Crystal & Symmetry & Case & Theory & Remark & Result & experimental value \\
\hline
tetragonal Ag₂ZnSiTe₄ & I4̄ & neutral Te vacancy (V_Te), Te-rich & r2SCAN+rVV10 & - & defect formation energy 2.14 eV & - \\
Heusler Co₂MnSb & - & (110)-oriented surface & DFT (r2SCAN) & - & adsorption energy of CO by r2SCAN -2.13 eV; adsorption energy of C by r2SCAN 1.69 eV; adsorption energy of C less that of CO by r2SCAN 3.82 eV & - \\
hexagonal gadolinium indate & P6₃/mmc & - & hybrid DFT (HSE06) & - & calculated band gap 3.46 eV & - \\
rhombohedral LiWO₃ & R3c & - & r2SCAN+rVV10 & - & density 7.72 g/cm³; energy above competing phases 43 meV/atom; cohesive energy 6.02 eV/atom; states at Fermi level 0.27 per eV per atom & - \\
monoclinic ScTi₂N₃ & C2/m & slab: large & RPBE & - & adsorption energy of O by RPBE -0.426 eV & - \\
Y2Si3O3N4 & P21 & (201) surface & DFT (r2SCAN) & - & surface energy 1.80 J/m² & - \\
triclinic AgCu₃In₄Te₈ & P1 & neutral Ag vacancy (V_Ag) & r2SCAN+rVV10 & - & change of the net moment by a vacancy 0.00 μB & - \\
monoclinic calcium monoaluminate & P2₁ & - & hybrid DFT (HSE06) & - & calculated band gap 6.08 eV & - \\
orthorhombic Sc₃RuSi₃ & Pnma & - & r2SCAN+rVV10 & - & energy of formation -0.93 eV per atom & - \\
honeycomb-ordered Na₃Ni₂SbO₆ & - & - & r2SCAN+U & - & shear modulus 75 GPa; Young's modulus 187 GPa & - \\
tetragonal AgCuAl₂Te₄ & I4̄ & (132)-oriented surface & DFT (r2SCAN) & - & surface energy 0.47 J/m² & - \\
monoclinic Sr₂InRuO₆ & C2/m & (201)-oriented surface & DFT (r2SCAN) & - & surface energy 1.39 J/m² & - \\
rhombohedral MgIn₂N₂ & R3̄m & - & DFT (r2SCAN) & - & energy of formation -0.35 eV per atom & - \\
tetragonal ordered Mg₀.₅Zn₀.₅S & P4̄m2 & - & r2SCAN+rVV10 & no self-trapped carrier was found & hole self-trapping energy 0.00 eV & - \\
MgBeTe2 & I-42d & - & r2SCAN+rVV10 & - & volume 27.5 Å³ per atom & - \\
rhombohedral MgAl₁₀O₁₆ & R3m & - & a fit to the RPA's screening (on r2SCAN's bands) & - & inverse range of the screening 1.46 Å⁻¹ & - \\
RhIr2 & Immm & (001) surface & DFT (r2SCAN) & - & work function 4.79 eV & - \\
monoclinic ordered In₀.₅Ga₁.₅O₃ & Cm & - & B3LYP & - & calculated least direct gap 3.69 eV; calculated band gap with spin-orbit coupling 3.50 eV; density 5.72 g/cm³; energy above competing phases 93 meV/atom & In0.5Ga1.5O3 (alloy, monoclinic beta-Ga2O3 type (dominant), C2/m): band gap 4.55 eV (film) \\
monoclinic ordered Sr₀.₅Ca₀.₅CO₃ & P2₁/m & - & DFT (r2SCAN) & - & net moment 0.00 μB per atom & - \\
rhombohedral magnesium metastannate & R3c & - & the study of doping limits (r2SCAN, against HSE06's band edges) & - & p-type doping limit above the valence-band top 2.00 eV; n-type doping limit below the conduction-band bottom -0.27 eV & - \\
orthorhombic BaLaSi₂ & Cmcm & - & DFT (r2SCAN) & - & density 4.65 g/cm³; energy above competing phases -19 meV/atom; cohesive energy 4.51 eV/atom; states at Fermi level 0.20 per eV per atom & - \\
chalcopyrite ZnGeAs2 & I-42d & - & hybrid DFT (HSE06) & - & calculated least direct gap 0.98 eV; calculated band gap with spin-orbit coupling 0.90 eV; density 5.25 g/cm³; energy above competing phases -55 meV/atom & band gap 1.15 eV (chalcopyrite, 300 K), band gap 1.16 eV (thermal gap, extrapolated to 0 K, conductivity), density 5.32 g/cm³ (chalcopyrite) \\
rhombohedral BiIn₃₁O₄₈ & R3 & - & r2SCANh & - & net moment 0.00 μB per atom & - \\
Be2GeSiAs4 & I-4 & - & r2SCAN+rVV10 & - & net moment 0.00 μB per atom & - \\